Simulation summary

HSE03 gives rhombohedral FeF₃ in #167 (+3% biaxial strain parallel to (0001)) a magnetic moment of 0.0 μB/atom.

HSE06@PBE gives SnGeSiN₄ in #24 a theoretical smallest direct gap of 3.070 eV.

SevenNet-l3i5 (machine-learned potential) gives CuHgO₂ in #156 (remark: doubtful: it relaxed to a cell whose proportions differ from the given one's by over 8%) a lowest optical phonon at the zone centre (negative if imaginary) of 30.39 cm⁻¹.

DFT (PBEsol) predicts that cubic perovskite SrNbO₃ (-2.4% biaxial strain parallel to (001)) has a volume of 13 Å³/atom. When unstrained SrNbO3 (Pnma) is measured, the volume is 13.07 Å³/atom (diffraction).

MACE-MPA-0 (machine-learned potential) gives HgCuSTe in #115 (remark: without LO-TO splitting) a highest zone-center phonon of 250 cm-1.

LAK predicts that A15 Mo3Ge in Pm-3n has a volume of 16 Å³/atom.

DFT (PBE) predicts that RhCo3 in Pmm2 (+1.5% uniaxial strain along [001]) has a lattice constant a of 2.585 Å, a lattice constant b of 4.106 Å, a lattice constant c of 4.495 Å, a density of 9.734 g/cm³, a mean distance to the nearest neighbour of 2.523 Å and a shortest distance from Co to its first shell of neighbours of 2.513 Å.

PBE+D3(BJ) predicts that Mg₂ZnCl₆ in #12 (-1% biaxial strain parallel to (100)) has a lattice constant a of 6.240 Å, a lattice constant b of 10.67 Å, a lattice constant c of 6.141 Å, a density of 2.808 g/cm³, a mean distance to the nearest neighbour of 2.475 Å and a shortest distance from Mg to its first shell of neighbours of 2.488 Å.